[DFT (LDA)] HfSe₂ (hafnium diselenide) (space group No. 14): theoretical smallest direct gap = 0.781 eV [observed: HfSe2 (1T, P-3m1): smallest direct gap = 2.02 eV (reflectivity)]
[BLYP] Zr₂CN (space group No. 123), (1+1) SL: resistivity times mean free path, ρλ (along c) = 11.22 10⁻¹⁶ Ω m²
[DFT (LDA)] MgBeSe₂ (space group No. 156): formation energy = -0.93 eV per atom
[DFT-PBEsol] rock-salt hafnium carbide (space group No. 225): highest zone-centre vibration of the computed cell = 586.9 cm⁻¹, Poisson's ratio (Hill average) = 0.199, longitudinal speed of sound in a polycrystal = 6.290 km/s, transverse speed of sound in a polycrystal = 3.856 km/s, elastic Debye temperature = 550.4 K [observed: Poisson's ratio = 0.18 (cubic), Debye temperature = 461 K (NaCl type, 298 K, diffraction, X-ray Debye-Waller factors)]
[PBEsol on HSE06 bands+SOC] MgGeN2 (space group R-3m), +0.8% uniaxial strain along [0001]: electron mobility at 300 K (mean over directions) = 404.8 cm²/(V s), electron mobility at 300 K (along the stress) = 317.8 cm²/(V s), electron mobility at 300 K (across the stress, on average) = 448.3 cm²/(V s), hole mobility at 300 K (mean over directions) = 71.11 cm²/(V s), hole mobility at 300 K (along the stress) = 17.74 cm²/(V s), hole mobility at 300 K (across the stress, on average) = 97.79 cm²/(V s)
[DFT-r2SCAN] ScGaAlN₃ (space group No. 156): hole mass (harmonic mean over directions) = 0.700 m_e, shear modulus (Hill average) = 149.3 GPa, Young's modulus (Hill average) = 370.5 GPa, elastic constant C11 = 483.2 GPa, elastic constant C12 = 135.2 GPa
[PET-OMAD-S (machine-learned potential)] AlBN₂ (space group No. 115), biaxial ε∥ = +1%, (110) plane: volume = 8.1 Å³ per atom
[DFT-r2SCAN] MgO (space group Fm-3m): mean electron effective mass = 0.35 electron masses
[GLLB-SC] rock-salt CsF (space group Fm-3m), -2% biaxial strain in the (001) plane (remark: doubtful): mean electron effective mass = 0.44 electron masses
[DFT (LDA)] GaBP₂ (space group No. 156): formation energy = -0.17 eV per atom
[DFT-r2SCAN] ZrW₃Al₂C₂ (space group No. 156): density of states within about 0.2 eV of the Fermi level = 0.354 states/eV per atom, shear modulus (Hill average) = 121.0 GPa, Young's modulus (Hill average) = 302.0 GPa, elastic constant C11 = 333.7 GPa, elastic constant C12 = 100.5 GPa, elastic constant C13 = 149.6 GPa
[DFT-PBEsol] body-centered cubic potassium, uniaxial strain ∥ [110]: -1%: resistivity at 300 K = 6.2 μΩ cm [observed: unstrained K (Im-3m): resistivity = 6.15 μΩ cm (DC)]
[DFT-PBEsol] RhCu (space group No. 156): density of states within about 0.2 eV of the Fermi level = 1.044 states/eV per atom, mean Fermi velocity = 3.409 10⁵ m/s, Drude plasma energy (mean over directions) = 5.830 eV, Drude plasma energy (in the basal plane) = 6.156 eV, Drude plasma energy (along c) = 5.117 eV, resistivity times mean free path, ρλ (mean over directions) = 7.090 10⁻¹⁶ Ω m²
[DFT-PBEsol] rock-salt strontium telluride: shear modulus (Hill average) = 21.77 GPa, Young's modulus (Hill average) = 54.27 GPa, elastic constant C11 = 86.19 GPa, elastic constant C12 = 10.37 GPa, elastic constant C44 = 14.76 GPa
[DFT (LDA)] ordered Cd₀.₂₅Zn₀.₇₅S (space group No. 8): volume = 19.7 Å³ per atom
[DFT-PBEsol] half-Heusler VCoSn (space group No. 216): volume = 15.7 Å³ per atom